| Crystal | Symmetry | System | Functional | Result | observed |
|---|---|---|---|---|---|
| PSb2Te3 | No. 8 | ε_[001] = -0.5%, uniaxial | r²SCAN+D3(BJ) | lattice constant a 49.18 Å; lattice constant b 4.142 Å; lattice constant c 7.165 Å; density 6.036 g/cm³; mean distance to the nearest neighbour 2.773 Å; shortest distance from P to its first shell of neighbours 2.533 Å | - |
| Cd6Se5Te | No. 12 | at 2 GPa | r²SCAN | lattice constant a 17.62 Å; lattice constant b 4.028 Å; lattice constant c 8.098 Å; density 7.106 g/cm³; mean distance to the nearest neighbour 2.797 Å; mean distance from the Cd site to its 6 nearest neighbours 2.857 Å | - |
| Ag5F2O4P | No. 38 | ε_[100] = -3%, uniaxial | HSE06 | lattice constant a 6.605 Å; lattice constant b 9.335 Å; lattice constant c 5.671 Å; density 6.386 g/cm³; mean distance to the nearest neighbour 1.988 Å; shortest distance from F to its first shell of neighbours 2.316 Å | - |
| Mg2V2O7 | P-1 | - | HSE06 | lattice constant a 4.914 Å; lattice constant b 5.427 Å; lattice constant c 10.67 Å; density 3.259 g/cm³; mean distance to the nearest neighbour 1.744 Å; shortest distance from O to its first shell of neighbours 1.615 Å | a = 4.928, b = 5.416, c = 10.67 Å (powder X-ray diffraction, on the paper's own axes), density = 3.1 g/cm³ (triclinic) |
| Fe10Si | No. 12 | spin-unpolarized | PBEsol | lattice constant a 11.17 Å; lattice constant b 3.860 Å; lattice constant c 6.368 Å | - |
| PtSSe | No. 156 | -3% (0001) biaxial strain | r²SCAN+rVV10 | lattice constant a 3.530 Å; lattice constant c 22.39 Å; density 8.413 g/cm³; mean distance to the nearest neighbour 2.427 Å; shortest distance from Pt to its first shell of neighbours 2.385 Å; longest distance from Pt to its first shell of neighbours 2.484 Å | - |
| Ba3W2O9 | R-3m | at 3 GPa | HSE06 | lattice constant a 5.691 Å; lattice constant c 20.69 Å; density 7.928 g/cm³; mean distance to the nearest neighbour 2.077 Å; shortest distance from Ba to its first shell of neighbours 2.763 Å; longest distance from Ba to its first shell of neighbours 3.005 Å | - |
| RhSn2 | No. 140 | - | r²SCAN | lattice constant a 6.436 Å; lattice constant c 5.728 Å; density 9.526 g/cm³; mean distance to the nearest neighbour 2.804 Å; shortest distance from Sn to its first shell of neighbours 2.804 Å; longest distance from Sn to its first shell of neighbours 3.546 Å | a = 6.41, c = 5.656 Å (C16, phase stable above 500 C); RhSn2 (CoGe2 type): density = 9.39 g/cm³ (low-temperature form) |
| Mg3N4PbSr | No. 8 | ε_[001] = +1.5%, uniaxial | r²SCAN | lattice constant a 12.30 Å; lattice constant b 3.491 Å; lattice constant c 8.729 Å; density 5.295 g/cm³; mean distance to the nearest neighbour 2.154 Å; shortest distance from N to its first shell of neighbours 2.043 Å | - |
| TaSn2PtS8 | P2/m | +0.5% biaxial strain in the (001) plane | r²SCAN+rVV10 | lattice constant a 6.232 Å; lattice constant b 3.604 Å; lattice constant c 11.55 Å; density 5.571 g/cm³; mean distance to the nearest neighbour 2.498 Å; shortest distance from Sn to its first shell of neighbours 2.551 Å | - |
| Li2MgN2Zn | No. 160 | - | PBEsol | lattice constant a 3.474 Å; lattice constant c 16.98 Å; density 3.695 g/cm³; mean distance to the nearest neighbour 2.084 Å | - |
| Ag2CuNiO4 | No. 10 | +0.5% (001) biaxial strain | r²SCAN | lattice constant a 5.085 Å; lattice constant b 2.977 Å; lattice constant c 6.395 Å; density 7.203 g/cm³; mean distance to the nearest neighbour 1.968 Å; shortest distance from Ag to its first shell of neighbours 2.066 Å | - |
| MoNb2Te6 | No. 12 | +1% (100) biaxial strain | r²SCAN+D3(BJ) | lattice constant a 17.44 Å; lattice constant b 3.671 Å; lattice constant c 8.159 Å; density 7.166 g/cm³; mean distance to the nearest neighbour 2.725 Å; shortest distance from Nb to its first shell of neighbours 2.648 Å | - |
| Al2Ti2W | No. 12 | - | r²SCAN | lattice constant a 12.90 Å; lattice constant b 4.474 Å; lattice constant c 2.815 Å; density 6.953 g/cm³; mean distance to the nearest neighbour 2.643 Å; β of the conventional cell 101.4 ° | - |
| Ca2Cu3Ge2P2Pd | No. 5 | +1.6% (001) biaxial strain | r²SCAN | lattice constant a 5.831 Å; lattice constant b 10.25 Å; lattice constant c 5.667 Å; density 5.730 g/cm³; mean distance to the nearest neighbour 2.537 Å; shortest distance from Cu to its first shell of neighbours 2.388 Å | - |
| Pt5InGe | P4/mmm | -1.5% biaxial strain in the (001) plane | r²SCAN | lattice constant a 3.931 Å; lattice constant c 7.312 Å; density 17.09 g/cm³; mean distance to the nearest neighbour 2.587 Å; shortest distance from In to its first shell of neighbours 2.780 Å; longest distance from In to its first shell of neighbours 2.873 Å | - |
| Na2Se3Si | No. 36 | +0.5% (001) biaxial strain | HSE06 | lattice constant a 13.65 Å; lattice constant b 8.134 Å; lattice constant c 6.064 Å; density 3.067 g/cm³; mean distance to the nearest neighbour 2.480 Å; shortest distance from Na to its first shell of neighbours 2.940 Å | - |
| Ba2O5Sc2 | No. 55 | at 6 GPa | HSE06 | lattice constant a 5.857 Å; lattice constant b 11.59 Å; lattice constant c 3.939 Å; density 5.524 g/cm³; mean distance to the nearest neighbour 2.143 Å; shortest distance from Ba to its first shell of neighbours 2.642 Å | - |
| Ir2Pb7Sn | No. 8 | +1.5% (001) biaxial strain | r²SCAN | lattice constant a 9.549 Å; lattice constant b 9.500 Å; lattice constant c 5.925 Å; density 12.07 g/cm³; mean distance to the nearest neighbour 2.853 Å; shortest distance from Sn to its first shell of neighbours 2.726 Å | - |
| Cs2S3Si | No. 12 | - | HSE06 | lattice constant a 13.94 Å; lattice constant b 7.224 Å; lattice constant c 10.13 Å; density 3.141 g/cm³; mean distance to the nearest neighbour 2.568 Å; β of the conventional cell 126.1 ° | - |
| Al2CdCu4Te8Zn | No. 38 | - | r²SCAN | lattice constant a 8.533 Å; lattice constant b 8.519 Å; lattice constant c 12.24 Å; density 5.624 g/cm³; mean distance to the nearest neighbour 2.596 Å; shortest distance from Cd to its first shell of neighbours 2.794 Å | - |
| Ag2BaSe3SnTe | No. 1 | -1% (001) biaxial strain | r²SCAN | lattice constant a 6.669 Å; lattice constant b 6.696 Å; lattice constant c 6.896 Å; density 5.835 g/cm³; mean distance to the nearest neighbour 2.676 Å; shortest distance from Te to its first shell of neighbours 2.676 Å | - |
| Ag3Pt4W | No. 139 | - | r²SCAN | lattice constant a 4.029 Å; lattice constant c 15.76 Å; density 16.72 g/cm³; mean distance to the nearest neighbour 2.750 Å | - |
| RhRuSc4 | No. 97 | at 4 GPa | r²SCAN | lattice constant a 6.288 Å; lattice constant c 5.819 Å; density 5.540 g/cm³; mean distance to the nearest neighbour 2.735 Å; mean distance from the Rh site to its 10 nearest neighbours 2.770 Å | - |